According to LDA, a (100) slab of MnP-type platinum monogermanide (No. 62) (film thickness 11.4 Å) has a calculated E_gap of 0.00 eV. In the lab, bulk PtGe (Pnma) shows a band gap of 0 eV (a metal, no gap).

According to MS2, a (110) slab of antifluorite lithium selenide (No. 225) (film thickness 12.8 Å) has an electron affinity of 1.76 eV.

According to AM05, a neutral Si vacancy (V_Si) (next to 2 Co and 2 Ni) in NiCo3Si8 (No. 65) (supercell size: 24 atoms, reference: pure elements) (remark: doubtful: it includes the strain energy of another functional's geometry) has a formation energy of 2.93 eV.

According to PBEsol, FeV (No. 166) has an average DOS within approximately ±0.4 eV of the Fermi level of 1.265 states/eV per atom, a DOS spin polarization near E_F of 49.34 %, a largest local magnetic moment (spin contribution) of 0.930 μ_B, an orientationally averaged unscreened plasma frequency of 5.640 eV, an unscreened plasma energy in the basal plane of 5.637 eV and a Drude plasma frequency for light polarized along c of 5.645 eV. Experiment gives FeV (Pm-3m) an ordered moment of 0.9 μB (for Fe, ordered alloy, sublattice average, slight atomic disorder, neutron diffraction).

According to PBEsol, a substitutional P impurity at the O site (P_O) in body-centered tetragonal zinc oxide (+3% (001) epitaxial strain, dopant fraction 1/16) has a calculated widest gap in the density of states around E_F of 0.244 eV and a calculated E_LUMO − E_HOMO of 0.000 eV. Experiment gives undoped ZnO (wurtzite, P63mc) a band gap of 3.37 eV.

According to PBEsol+D3(BJ), the (010) surface of CaMgSi (Pnma) (11.0 Å film) has an electron affinity of 3.34 eV.

According to r2SCAN, Mo2Zr (No. 141) (-0.8% biaxial strain in the (001) plane) has an average DOS within approximately ±0.4 eV of the Fermi level of 0.574 states/eV per atom.

At the WC level, ordered Zn0.75Cd0.25O (No. 215) shows a hole eff. mass (directional harmonic avg.) of 0.252 m_0, a G_H of 38.98 GPa, a Young's modulus (Voigt–Reuss–Hill average) of 108.0 GPa, a highest zone-center phonon frequency of the computed cell of 532.0 cm⁻¹, an E_mix (ref. CdO and ZnO, both F-43m) of 23.97 meV per atom and a Voigt-Reuss-Hill Poisson ratio ν_VRH of 0.386.